{"formula": "In2AlN3", "sg": "P3m1", "xc": "DFT (PBE)", "remark": "without LO-TO splitting", "highest phonon wavenumber at q = 0 (without LO–TO splitting) [1/cm]": 744}
{"formula": "niobium mononitride", "sg": "Fm-3m, cubic", "case": "at 4 GPa", "xc": "DFT (r2SCAN)", "remark": "without LO-TO splitting", "highest phonon wavenumber at q = 0 (without LO–TO splitting) [1/cm]": 400}
{"formula": "antiperovskite Ca₃SnO", "sg": "Pm-3m, cubic", "case": "+2.25% [001] uniaxial strain", "xc": "CHGNet 0.3.0+D3(BJ) (machine-learned potential)", "remark": "without LO-TO splitting", "highest phonon wavenumber at q = 0 (without LO–TO splitting) [1/cm]": 200}
{"formula": "WC-type zirconium monosulfide", "xc": "DFT (PBEsol)", "remark": "without LO-TO splitting", "highest phonon wavenumber at q = 0 (without LO–TO splitting) [1/cm]": 330}
{"formula": "BN", "sg": "P-6m2", "xc": "DFT-LDA", "remark": "without LO-TO splitting", "highest phonon wavenumber at q = 0 (without LO–TO splitting) [1/cm]": 1392, "measured": "BN (hexagonal, AA' stacking, P63/mmc): highest zone-centre phonon 1367 cm⁻¹ (infrared spectroscopy)"}
{"formula": "cubic perovskite potassium niobium oxide", "xc": "DFT (PBE)", "remark": "without LO-TO splitting", "highest phonon wavenumber at q = 0 (without LO–TO splitting) [1/cm]": 467, "measured": "highest zone-centre phonon 826 cm⁻¹ (cubic, 710 K, LO3 mode, IR reflectance)"}
{"formula": "LuGaYN3", "sg": "Imm2", "xc": "DFT (PBE)", "remark": "without LO-TO splitting", "highest phonon wavenumber at q = 0 (without LO–TO splitting) [1/cm]": 556}
{"formula": "CaF2-type platinum dialuminide", "case": "(001) biaxial strain, ε = +2%", "xc": "MEAM (force field)", "remark": "without LO-TO splitting", "highest phonon wavenumber at q = 0 (without LO–TO splitting) [1/cm]": 395}
{"formula": "CdSiNSb", "sg": "P3m1", "case": "-0.75% uniaxial strain along [1-100]", "xc": "DFT (PBE)", "remark": "without LO-TO splitting", "highest phonon wavenumber at q = 0 (without LO–TO splitting) [1/cm]": 836}
{"formula": "barium sulphide", "sg": "P6₃/mmc, hexagonal", "case": "+1.6% [1-100] uniaxial strain", "xc": "PBE+D3", "remark": "without LO-TO splitting", "highest phonon wavenumber at q = 0 (without LO–TO splitting) [1/cm]": 229, "measured": "unstrained BaS (Fm-3m): highest zone-centre phonon 150 cm⁻¹ (infrared reflection TO mode)"}
{"formula": "GeC₂O₆", "sg": "C2, monoclinic", "xc": "MACE-MPA-0+D3(BJ) (machine-learned potential)", "remark": "without LO-TO splitting", "highest phonon wavenumber at q = 0 (without LO–TO splitting) [1/cm]": 1075}
{"formula": "zinc-blende SiGe", "sg": "F-43m, cubic", "xc": "DFT (PBEsol)", "remark": "without LO-TO splitting", "highest phonon wavenumber at q = 0 (without LO–TO splitting) [1/cm]": 404, "measured": "Si0.5Ge0.5 (diamond-type random alloy, Fd-3m): highest zone-centre phonon 490 cm⁻¹ (film, 300 K, Raman scattering)"}
{"formula": "MnPtSb", "sg": "F-43m, cubic", "xc": "SevenNet-l3i5 (machine-learned potential)", "remark": "without LO-TO splitting", "highest phonon wavenumber at q = 0 (without LO–TO splitting) [1/cm]": 168}
{"formula": "NiAl₂", "sg": "Fm-3m, cubic", "xc": "PET-OMat-S (machine-learned potential)", "remark": "without LO-TO splitting", "highest phonon wavenumber at q = 0 (without LO–TO splitting) [1/cm]": 298}
{"formula": "carbon", "case": "2D sheet, -1.2% in-plane biaxial strain", "xc": "SCC-DFTB+LJ (tight binding)", "remark": "without LO-TO splitting", "highest phonon wavenumber at q = 0 (without LO–TO splitting) [1/cm]": 1863}
{"formula": "Cu₂Mn₂AsBi", "sg": "P4mm, tetragonal", "xc": "SevenNet-l3i5 (machine-learned potential)", "remark": "without LO-TO splitting", "highest phonon wavenumber at q = 0 (without LO–TO splitting) [1/cm]": 190}
{"formula": "L10 NiPt", "xc": "BLYP", "remark": "without LO-TO splitting", "highest phonon wavenumber at q = 0 (without LO–TO splitting) [1/cm]": 226}
{"formula": "cubic strontium titanium oxide", "xc": "DFT (PBE)", "remark": "without LO-TO splitting", "highest phonon wavenumber at q = 0 (without LO–TO splitting) [1/cm]": 510, "measured": "highest zone-centre phonon 546 cm⁻¹ (cubic perovskite, earlier experimental reports)"}
{"formula": "C15 CaPd2", "sg": "Fd-3m", "case": "at 1.5 GPa", "xc": "DFT (PBE)", "remark": "without LO-TO splitting", "highest phonon wavenumber at q = 0 (without LO–TO splitting) [1/cm]": 248}
{"formula": "L10 PtZn", "sg": "P4/mmm", "case": "+1% biaxial strain in the (001) plane", "xc": "SevenNet-l3i5 (machine-learned potential)", "remark": "without LO-TO splitting", "highest phonon wavenumber at q = 0 (without LO–TO splitting) [1/cm]": 179}
{"formula": "AlBN₂", "sg": "P3m1, trigonal", "case": "(0001) biaxial strain, ε = -0.8%", "xc": "DFT (PBEsol)", "remark": "without LO-TO splitting", "highest phonon wavenumber at q = 0 (without LO–TO splitting) [1/cm]": 1022}
{"formula": "Ga2NAs", "sg": "P-4m2", "case": "+1.12% shear strain between [100] and [001]", "xc": "PET-OMAD-S (machine-learned potential)", "remark": "without LO-TO splitting", "highest phonon wavenumber at q = 0 (without LO–TO splitting) [1/cm]": 471}
{"formula": "vacancy-ordered double perovskite Cs2SnBr6", "sg": "Fm-3m", "xc": "PET-OMat-S (machine-learned potential)", "remark": "without LO-TO splitting", "highest phonon wavenumber at q = 0 (without LO–TO splitting) [1/cm]": 196, "measured": "highest zone-centre phonon 222 cm⁻¹ (298 K, nu3 (t1u) mode)"}
{"formula": "inverse perovskite barium lithium fluoride", "xc": "MACE-MPA-0+D3(BJ) (machine-learned potential)", "remark": "without LO-TO splitting", "highest phonon wavenumber at q = 0 (without LO–TO splitting) [1/cm]": 380}
{"formula": "In₂PSb", "sg": "P-4m2, tetragonal", "xc": "DFT (PBE)", "remark": "without LO-TO splitting", "highest phonon wavenumber at q = 0 (without LO–TO splitting) [1/cm]": 265}
{"formula": "CsAuC₂N₂", "sg": "R-3, rhombohedral", "xc": "MACE-MPA-0 (machine-learned potential)", "remark": "without LO-TO splitting", "highest phonon wavenumber at q = 0 (without LO–TO splitting) [1/cm]": 2164}
{"formula": "Ta2As3P", "sg": "Cm", "case": "+1% uniaxial strain along [001]", "xc": "PET-OMat-S (machine-learned potential)", "remark": "without LO-TO splitting", "highest phonon wavenumber at q = 0 (without LO–TO splitting) [1/cm]": 319}
{"formula": "rock-salt lead(II) selenide", "case": "-0.8% [110] uniaxial strain", "xc": "PET-MAD-S 1.6 (machine-learned potential)", "remark": "without LO-TO splitting", "highest phonon wavenumber at q = 0 (without LO–TO splitting) [1/cm]": 50, "measured": "unstrained PbSe (Fm-3m): zone-centre TO phonon 5.4 meV (far-infrared reflection)"}
{"formula": "Ba₂SnTiO₆", "sg": "P4/mmm, tetragonal", "case": "fixed Pb₂SnTiO₆ cell", "xc": "DFT (PBEsol)", "remark": "without LO-TO splitting", "highest phonon wavenumber at q = 0 (without LO–TO splitting) [1/cm]": 752}
{"formula": "PtPdSi₂", "sg": "Pm, monoclinic", "xc": "PET-OMat-S (machine-learned potential)", "remark": "without LO-TO splitting", "highest phonon wavenumber at q = 0 (without LO–TO splitting) [1/cm]": 395}
{"formula": "YScInN₃", "sg": "P3m1, trigonal", "case": "[11-20]–[0001] shear strain: +3.6%", "xc": "DFT (PBE)", "remark": "without LO-TO splitting", "highest phonon wavenumber at q = 0 (without LO–TO splitting) [1/cm]": 576}
{"formula": "K₄PbI₆", "sg": "Pbam, orthorhombic", "xc": "MACE-MPA-0 (machine-learned potential)", "remark": "without LO-TO splitting", "highest phonon wavenumber at q = 0 (without LO–TO splitting) [1/cm]": 138}